| compound | space group | method | V/N [Å³/atom] | observed |
|---|---|---|---|---|
| orthorhombic Sr2CdAs2 | Cmc21 | GGA-PBEsol | 28.0 | volume 28.52 Å³/atom (150 K, diffraction) |
| 3R-YCuO2 | - | r²SCAN | 15.3 | - |
| orthorhombic gadolinium orthogallate | Pnma | r²SCAN | 11.2 | - |
| orthorhombic MnCoAl5 | Cmcm | GGA-PBEsol | 13.7 | - |
| A15 Ti3Pt | - | OFR2 | 15.6 | volume 15.91 Å³/atom (diffraction) |
| MgSO4 | Pnma | r2SCAN+rVV10 | 11.2 | volume 11.35 Å³/atom (diffraction) |
| YScO2(O2) | Cm | r²SCAN | 11.7 | - |
| hexagonal lithium strontium phosphate | P61 | r²SCAN | 12.7 | - |
| ilmenite-type ZnTiO3 | R-3 | HSE | 10.3 | - |
| UO2 | Fm-3m | r²SCAN | 13.6 | volume 13.63 Å³/atom (diffraction) |
| orthorhombic Ti3Se4 | Cmm2 | r²SCAN | 20.6 | - |
| monoclinic Sr2Pb3O8 | C2/m | r²SCAN | 16.4 | - |